Computed values

CFKO$_3$Sr in P$\bar{6}$m2, #187, +1.5% uniaxial strain parallel to [0001] by GGA-PBEsol => lowest optical phonon at the zone centre (negative if imaginary) 68.60 cm⁻¹, mean electronic relative permittivity 2.362, long-wavelength refractive index (mean over directions) 1.537, birefringence (extraordinary less ordinary index) -0.122; vs observed: unstrained CFKO3Sr (P-6m2): size of the birefringence 0.1049 (at 1064 nm, refractive indices measured at five wavelengths)
AuIn$_8$Sb in C222, #21 by PET-OMat-S (machine-learned potential) => lowest optical phonon at the zone centre (negative if imaginary) 15.10 cm⁻¹
As$_3$Sb in Pm, #6, at 2 GPa by PET-OMAD-S+D3(BJ) (machine-learned potential) => lowest optical phonon at the zone centre (negative if imaginary) 75.24 cm⁻¹
In2GaAsSb2 in Imm2, +2.4% biaxial strain in the (010) plane by PET-OMat-S (machine-learned potential) => lowest optical phonon at the zone centre (negative if imaginary) 43.82 cm⁻¹
wurtzite InSb in P63mc, -1% biaxial strain in the (10-10) plane by PET-MAD-S 1.6 (machine-learned potential) => lowest optical phonon at the zone centre (negative if imaginary) 33.98 cm⁻¹
BiGaIn$_2$P$_2$ in P3m1, #156 by PET-MAD-S 1.6 (machine-learned potential) => lowest optical phonon at the zone centre (negative if imaginary) 40.09 cm⁻¹
cubic KNbO$_3$ by LDA => lowest optical phonon at the zone centre (negative if imaginary) -110.5 cm⁻¹
ordered Ti$_2$Mg$_{0.5}$Zn$_{0.5}$S$_4$ in F$\bar{4}$3m, #216 by MACE-MPA-0 (machine-learned potential) => lowest optical phonon at the zone centre (negative if imaginary) 44.86 cm⁻¹